## Al1 Ru2 Ta1 in P4/mmm, (110) facet, 8.7 Å film
DFT (PBEsol) results
E_vac − E_F: 4.7 eV

## WO2Cl2 in Pmc21
rev-vdW-DF2 results
remark: doubtful
calculated energy gap: 1.9 eV
experiment: WO2Cl2 (Cc): band gap 2.8 eV (UV-vis diffuse reflectance)

## As2 Mn1 Y1 in P4/nmm
r2SCAN meta-GGA results
DOS near E_F (about ±0.2 eV): 0.340 states/eV per atom
spin polarization ratio near the Fermi energy: 5.89 %
largest single-site spin moment (m_max): 3.631 μB

## Hf1 O4 Sn1 in Cmmm, (100) facet, 6.7 Å film
DFT (PBEsol) results
calculated E_g^dir: 1.824 eV

## L10 NiFe in P4/mmm, (110) facet, 7.0 Å film
r2SCAN meta-GGA results
DOS near E_F (about ±0.2 eV): 0.911 states/eV per atom
spin polarization ratio near the Fermi energy: -69.41 %
largest single-site spin moment (m_max): 3.112 μB

## Hf2Zr2CN3 in R-3m
PET-MAD-S 1.6 (machine-learned potential) results
elastic stiffness coefficient c44: 168.6 GPa
VRH Poisson's ratio: 0.216

## Mo1 Re1 S3 Te1 in P3m1, substitutional Cl on the S site (site 3 of 3), 16.7% Cl
PBE+D3(BJ) results
DOS near E_F (about ±0.4 eV): 0.472 states/eV per atom

## TiWAlC in P-3m1, neutral C interstitial, 32-atom cell, from the pure elements
DFT (PBE) results
remark: doubtful: it includes the strain energy of another functional's geometry
defect formation enthalpy ΔH_f: 1.4 eV

## Mo1 Se2 Ta1 Te2 in P3m1, substitutional Bi on the Mo site, 1 in 4
rev-vdW-DF2 results
unit-cell edge length a: 3.575 Å
unit-cell parameter c: 13.40 Å
average distance from the dopant site to its 6 nearest neighbors: 2.950 Å
change in average atomic volume: 4.120 %

## ordered Mg0.6Zn0.4O in C2/m
DFT-LDA results
Voigt–Reuss–Hill shear modulus: 108.1 GPa
VRH-averaged elastic modulus E: 271.9 GPa

## Ca1 Cd1 H4 O4, neutral vacant H site (site 2 of 2) in a sheet, 20-atom cell
PBE+D3(BJ) results
total spin moment per cell: 1 μB
largest single-site spin moment (m_max): 0.594 μB

## Co1 Ge1 Ni1 Si1 in Pmm2, substitutional Cu on the Ni site, 25% Cu
AM05 results
remark: doubtful: the average over energy may be far from the value at the Fermi level itself, and can even change the other way
DOS near E_F (about ±0.4 eV): 0.485 states/eV per atom

## Co1 Rh1, (100) film, about 8 Å thick ({0001} on the underlying hexagonal axes), with Al for the outermost Co
AM05 results
net spin moment: 0.5 μB/atom

## Ag1 Mg3 in P63/mmc
SevenNet-l3i5 (machine-learned potential) results
formation energy from the elements: -0.1 eV atom⁻¹

## ordered Ga0.5Al0.5P in Pmc21
DFT (PBEsol) results
average volume per atom: 20 Å^3/atom

## C2 Si1 Ti1 in P3m1, substitutional N on the C site (site 2 of 6), 1 in 24
DFT-LDA results
remark: doubtful
total spin moment per cell: 0.332 μB
largest single-site spin moment (m_max): 0.035 μB